Simulation summary

crystal & symmetry & case & method & remark & result & experimental value \\
\hline
rhombohedral antimony & - & biaxial ε_∥ = +0.75%, (11-20) plane & PBE & doubtful & energy relative to the unstrained cell 0.680 meV/atom & - \\
HfSi3C2Ge2 & P3m1 & at 12 GPa & PBEsol & - & density of states within about 0.2 eV of the Fermi level 0.418 states/eV per atom & - \\
SnPtTe₄ & - & freestanding sheet, in-plane ε_xx = ε_yy = +1.2% & HSE03 & - & calculated band gap 0.20 eV & - \\
BeGa₂O₄ & P2₁/m, No. 11 & - & PBE+D3(BJ) & - & calculated band gap 2.61 eV & - \\
ScSb₃Se₄Te₂ & R3m, No. 160 & - & rSCAN & doubtful: it includes the strain energy of another functional's geometry & formation energy -0.61 eV/atom & - \\
InAlNSb & P3m1 & - & MS2 & - & calculated band gap 0.00 eV & - \\
wurtzite InP & P63mc & - & r²SCAN+D3(BJ) & - & elastic Debye temperature 302.8 K & InP (F-43m): Debye temperature 321 K \\
spinel copper cobalt sulfide & - & at p = 2.5 GPa & LDA & - & density of states within about 0.4 eV of the Fermi level 0.462 states/eV per atom & - \\
LuAu3Al7 & R-3c & - & PBE & - & volume 18.0 Å³/atom & volume 17.52 Å³/atom (diffraction) \\
YIn₂N₃ & Immm, No. 71 & +1.6% biaxial strain in (001), no Poisson relaxation & PBE & - & energy relative to the unstrained cell 7.316 meV/atom; mean in-plane stress, positive in tension 5.675 GPa & - \\
Zr₃TiSe₈ & Amm2, No. 38 & - & HSEsol & - & calculated band gap 1.23 eV & - \\
cadmium gallate & R3m, No. 160 & - & MACE-MPA-0 (machine-learned potential) & - & formation energy -1.72 eV/atom & CdGa2O4 (Fd-3m): formation enthalpy -324.1 kcal/mol (298 K) \\